Simulation summary

orthorhombic YRhAuCu intermetallic [Pmmm] | DFT-PBEsol | longitudinal sound velocity v_l (polycrystalline) 4.375 km s⁻¹ | transverse acoustic velocity v_T in polycrystalline form 2.235 km s⁻¹ | elastic Debye temperature θ_D 293.1 K
orthorhombic tridymite (O₂Si) [C222₁] | rMGGAC | calculated bandgap 6.7 eV; vs experimental value: O2Si (amorphous): band gap 8.9 eV (approximate)
rhombohedral GeMg₂O₆Sn [R3] | MACE-MPA-0 (machine-learned potential) | elastic Debye temperature θ_D 593.0 K
bixbyite In₂O₃ [Ia-3], -1.2% biaxial strain in the (001) plane | evGW0@PBEsol | calculated bandgap 1.9 eV; vs experimental value: unstrained In2O3 (bixbyite, Ia-3): band gap 2.93 eV
PbHgS2 [P3m1] | r²SCAN+SOC | average volume per atom 30 Å³/atom
InS [R3m] | r²SCAN+D3(BJ) | average volume per atom 26 Å³/atom; vs experimental value: InS (Pnnm): volume 23.29 Å³/atom (diffraction)
Mo6Sn2O [P-3m1] | DFT-HSE06 | calculated bandgap 0.0 eV
Föppl-structure LiO, -1% biaxial strain in the (11-20) plane | DFT-r2SCAN | strain along the (11-20) plane normal 0.410 %
orthorhombic BaCa₂Zn₂ intermetallic [Cmmm] | DFT-r2SCAN | lattice parameter along the a axis 4.484 Å | unit cell dimension b 16.74 Å | c-axis lattice parameter 4.471 Å | ρ_calc 3.446 g/cm³ | mean nearest-neighbor separation 2.982 Å
rhombohedral Cd₂Se₃TeZn₂ [R3m] | PET-OMAD-S (machine-learned potential) | formation enthalpy -0.5 eV/atom
rhombohedral titanium indium nitride Ti₂InN [R3m] | DFT-r2SCAN | mean density of states in a window of roughly ±0.2 eV centred on E_F 0.554 states/eV per atom | ⟨v_F⟩ 2.869 10⁵ m/s | Drude plasma energy ħω_p averaged over directions 3.388 eV | Drude plasma frequency for light polarized in the basal plane 3.745 eV | ħω_p,c 2.529 eV | orientationally averaged ρλ figure of merit 16.08 10⁻¹⁶ Ω m²
tetragonal Ti₄RhPd intermetallic [P4/mmm], -2% biaxial strain in the (001) plane | DFT-HSE06 | average volume per atom 15 Å³/atom
orthorhombic magnesium scandium boride MgScB₄ [Pmma], 2 + 2 superlattice | DFT-r2SCAN | λ_ep 0.245 | electronic mean free path at T = 300 K 19.75 nm
TiSiO4 [I-4], +3% biaxial strain in the (001) plane | DFT-PBEsol | average volume per atom 21 Å³/atom
tetragonal AlIn₂NSb₂ [I-4m2] | WC | mean density of states in a window of roughly ±0.2 eV centred on E_F 0.268 states/eV per atom
cubic barium osmium oxide BaOsO₃ [Pm-3m], at 16 GPa | DFT (LDA) | average volume per atom 12 Å³/atom
cubic Mo₆PtGa intermetallic [Pm-3] | DFT (LDA) (remark: doubtful) | mean density of states in a window of roughly ±0.2 eV centred on E_F 0.689 states/eV per atom
tetragonal magnesium zinc oxide MgZn₂O₃ [I4/mmm], -0.8% biaxial strain in the (001) plane | DFT-r2SCAN | Tr(κ_L)/3 at 300 K 15.05 W m-1 K-1 | lattice thermal conductivity κ_⊥ (normal to c) at 300 K 17.05 W m-1 K-1 | isotropic average of the lattice thermal conductivity tensor at 300 K in the absence of isotopic disorder 15.31 W m-1 K-1
tetragonal GeNi₂SiZr₂ [P4mm], on the lattice of Nb2Ni2GeSi | r²SCAN-L | mean density of states in a window of roughly ±0.2 eV centred on E_F 0.580 states/eV per atom
cubic IrPS [P2₁3] | DFT-HSE06 | ρ_calc 9.461 g/cm³ | mean nearest-neighbor separation 2.220 Å | lattice parameter along the a axis 5.638 Å | average distance from S to its 4 nearest neighbors 2.335 Å; vs experimental value: IrPS (pyrite type): density 9.4 g/cm³ (298 K, X-ray density)
monoclinic AsNb₃Si₅ [C2] | DFT-r2SCAN | calculated bandgap 0.0 eV
Sn6AsP5 [Cm] | r²SCAN+rVV10 | average distance from P to its 3 nearest neighbors 2.556 Å | average distance from As to its 3 nearest neighbors 2.645 Å
tetragonal BGa₄P₅ [I-4m2] | DFT-PBEsol | transverse acoustic velocity v_T in polycrystalline form 3.864 km s⁻¹ | elastic Debye temperature θ_D 484.9 K
tetragonal Br₃ClF₄Rb₂Sc₂ [I4mm], -3% biaxial strain in the (001) plane | DFT (LDA) | E(ε) − E(0) 21.04 meV per atom | mean in-plane stress σ_∥ (positive = tensile) -5.141 GPa